Calculated properties

Formula  Symmetry  System  Functional  Remark  Result  lab value
PbMgCdO4  P4122  -  HSE06  -  theoretical direct band gap 2.14 eV  -
In2SeS  P3m1  -  optB86b-vdW  -  atomic volume 32.4 Å^3/atom  -
Ca16Mg7ReBi16  No. 1  -  r²SCAN+rVV10  -  ρ_calc 5.84 g/cc; energy relative to the most stable decomposition products 92 meV per atom; E_coh 3.21 eV per atom  -
gamma-TeO2  -  Cl in an interstitial position (Cl_i)  r²SCAN, against HSE06's band edges  -  donor energy level below the bottom of the conduction band 3.01 eV; acceptor charge transition level referenced to the VBM 1.24 eV; deepest defect level measured from the nearest band edge 1.24 eV  -
Pb16MgZn3Ti4Nb8O48  Cm  -  r2SCAN  -  atomic volume 13.5 Å^3/atom  -
LuHf7O16  No. 225  -  r²SCAN0  -  atomic volume 10.8 Å^3/atom  -
Zr24W7MoN48  No. 8  -  r2SCAN  -  atomic volume 12.5 Å^3/atom  -
LiDy2Ir2  No. 71  (211)-oriented surface  r2SCAN  -  surface energy per unit area 1.40 J m-2  -
Zr2Al3C4  No. 194  (0001)-oriented surface  RPBE  -  N adsorption energy (RPBE) -0.48 eV  -
CeThN2  R-3m  -  r2SCAN  -  formation energy -1.73 eV per atom  -
CsSnTeSe2  No. 2  -  r²SCAN+rVV10  -  G 7 GPa; elastic modulus 20 GPa  -
L-SbOF  -  (102)-oriented surface  r²SCAN+rVV10  -  surface energy per unit area 0.24 J m-2  -
Sr2DyMoO6  P21/c  -  HSE06  -  atomic volume 13.8 Å^3/atom  -
Si2Te  No. 139  -  r2SCAN  -  formation energy 0.07 eV per atom  -
HfZr7Mo16O64  No. 12  -  rev-vdW-DF2  -  ρ_calc 4.01 g/cc; energy relative to the most stable decomposition products 13 meV per atom  -
Ca2In  Pnma  -  r2SCAN  -  formation energy -0.47 eV per atom  -
Y5HfN4  C2/m  -  r2SCAN  -  ρ_calc 6.52 g/cc; energy relative to the most stable decomposition products 101 meV per atom; E_coh 6.10 eV per atom; DOS(E_F) 0.33 per eV per atom  -
ordered Zr0.75Ti0.25O2  No. 121  (001)-oriented surface  band alignment in G0W0 (on r²SCAN's bands)  -  G₀W₀ ionization energy (IE) of the lowest-energy facet 8.94 eV; EA (G0W0, most stable surface) 3.42 eV  -
Sr3GaN3  P63/m  -  r²SCAN+rVV10  -  atomic volume 18.9 Å^3/atom  volume = 19.25 Å³/atom (235 K, diffraction)
Zr5C4  No. 2  -  r2SCAN  -  ρ_calc 6.37 g/cc; energy relative to the most stable decomposition products -3 meV per atom; E_coh 7.50 eV per atom; DOS(E_F) 0.26 per eV per atom  -
Ni21Sn2B6  No. 225  -  r2SCAN  -  elongation of the equilibrium crystal shape 1; ECS flatness 1; area-weighted mean surface energy from the Wulff construction 2.26 J m-2; E_form (5 nm NP) -0.087 eV per atom; sphericity of the equilibrium crystal shape 0.96  -
BaCu4P2  R-3m  (11-20) surface  r2SCAN  -  work function 3.37 eV  -
delafossite LaCuO2  R-3m  -  r²SCAN+rVV10  -  bulk modulus 111 GPa  bulk modulus = 154 GPa (delafossite, rhombohedral, powder, high-pressure XRD)
GaTaO3  No. 12  -  HSEsol  -  theoretical energy gap 2.90 eV  -
Sr3Bi2Te2S4  No. 166  (0001)-oriented surface  r²SCAN+rVV10  -  valence band maximum below the vacuum level 5.90 eV  -
Lu17Al6WO36  No. 1  (01-1)-oriented surface  r2SCAN  may be polar  surface energy per unit area 1.64 J m-2  -
ZrTaBe4  No. 216  -  r2SCAN  the magnetic order is undecided  magnetization M 0.00 μ_B/atom  -
TbMn6Ge6  No. 191  -  r2SCAN  4f moments left out  site magnetic moment (max.) 2.46 μB; saturation magnetization 0.00 T; magnitude of the spin polarisation P at the Fermi energy 0.00 %; FM stabilisation energy against the most favourable competing order -18 meV per magnetic atom  ordered moment = 8.43 μB (for Tb, 2 K, neutron diffraction)
Ca3MgSe4  No. 65  -  r²SCAN+rVV10  -  G 38 GPa; elastic modulus 92 GPa  -
Ba7B4S13  No. 15  -  HSE06  -  theoretical direct band gap 3.41 eV  -
Nb4Sn3  No. 139  -  r2SCAN  -  ρ_calc 8.80 g/cc; energy relative to the most stable decomposition products 42 meV per atom; E_coh 5.22 eV per atom; DOS(E_F) 0.67 per eV per atom  -
Sc5S7  C2/m  -  r2SCAN  -  bulk modulus 90 GPa  -